When Ge5Si(010) surface (Imm2) (12.0 Å film, hydrogen-capped) is calculated with HSE06@PBE, the computed Eg^dir is 1.533 eV.
In experiments on GeSe (Pnma), the smallest direct gap is 1.52 eV (nanostructure, 4 layers, diffuse reflectance). We ran HSE06@PBE on a 2D sheet of orthorhombic germanium monoselenide (2 layers) and found that its computed Eg^dir is 1.518 eV.
In the lab, bulk PbS0.5Se0.5 (alloy, Fm-3m) shows a band gap of 0.33 eV (300 K). When the (11-20) surface of Pb2SSe (R-3m) (8.5 Å film) is calculated with PBEsol, the computed Eg^dir is 1.182 eV.
We ran r²SCAN+D3(BJ) on Bi3SbTe6 (Cm) and found that its computed Eg^dir is 0.573 eV.
We ran PBE on the (010) surface of GeSiO4 (Cmmm) (9.2 Å film) and found that its computed Eg^dir is 2.086 eV.
When a 2D sheet of BiSbTe3 (R3m) (1 layer) is calculated with PBE0@PBE, the computed Eg^dir is 1.966 eV.
We ran PBEsol on Al3P2As(11-20) surface (P3m1) (5.9 Å film) and found that its computed Eg^dir is 0.384 eV.
In the lab, GaAs (zincblende, F-43m) shows a band gap of 1.43 eV. We ran PBE0@PBE on wurtzite GaAs (P63mc) and found that its computed Eg^dir is 1.768 eV.
We ran HSE06@PBE on thortveitite-type magnesium pyroarsenate and found that its computed Eg^dir is 5.409 eV.
We ran PBE on LaAuO2(11-20) surface (R-3m) (5.8 Å film) and found that its computed Eg^dir is 2.021 eV.
When WSSe (alloy, P63/mmc) is measured, the optical gap is 1.77 eV (1 layer, micro-photoluminescence peak). We ran rev-vdW-DF2 on a 2D sheet of 2H-WSSe (3 layers) and found that its computed Eg^dir is 0.543 eV.
When a sheet of In3GaSe4 (P21/m) (1 layer) is calculated with HSE06@PBE, the computed Eg^dir is 2.388 eV.